Computed values

Q: What does HSE06@PBE give for Zn2GeSiN4 in P2_1 (+1% biaxial strain in the (001) plane)?
A: The theoretical direct gap Eg,dir is 4.200 eV.

Task: estimate the HSE result for barium calcium titanium oxide (BaCaTi2O6) in Amm2.
Answer: theoretical direct gap Eg,dir 4.072 eV

Q: What does GGA-PBEsol give for tetragonal PbTiO3 in P4mm (+1% biaxial strain in the (001) plane)?
A: The volume per atom is 13 A^3/atom.
Experiment gives unstrained PbTiO3 (P4mm) a volume of 12.63 Å³/atom (diffraction).

Q: What does MACE-MPA-0 (machine-learned potential) give for MgHgAl4O8 in F-43m?
A: The GH is 70.83 GPa, the Hill Young's modulus EH is 186.5 GPa, the C11 is 228.5 GPa, the C12 is 140.0 GPa and the C44 is 97.11 GPa.

Task: estimate the r²SCAN result for AlBN2 in P3m1 (-3% biaxial strain in the (0001) plane).
Answer: E_strain 30.04 meV atom⁻¹ and avg. in-plane stress (+ = tension) -19.85 GPa

Q: What does GGA-PBEsol give for Al2NP in P3m1 (+1.2% biaxial strain in the (0001) plane)?
A: The E_strain is 3.054 meV atom⁻¹ and the avg. in-plane stress (+ = tension) is 2.718 GPa.

Q: What does GGA-PBE give for scandium nitride (ScN) in P6_3/mmc (+0.75% biaxial strain in the (0001) plane)?
A: The volume per atom is 14 A^3/atom.
Experiment gives unstrained ScN (Fm-3m) a volume of 11.46 Å³/atom (diffraction).

Q: What does GGA-PBE give for manganese cobalt nitride (Mn3CoN) in R3m (remark: doubtful)?
A: The DOS near EF (about ±0.2 eV) is 1.427 states/eV per atom.